NaSbBr2Cl4 (P42/m, tetragonal)
functional: r²SCAN+rVV10
volume: 27.5 Å³/atom

RbB3O5 (rubidium triborate) (P212121, orthorhombic)
functional: r²SCAN
volume: 12.5 Å³/atom
experiment: volume = 12.75 Å³/atom (diffraction)

Ni4AuN (C2/c)
functional: r²SCAN
volume: 11.1 Å³/atom

Na3Bi(BO3)(PO4) (P21/m, monoclinic)
functional: r²SCAN
volume: 13.3 Å³/atom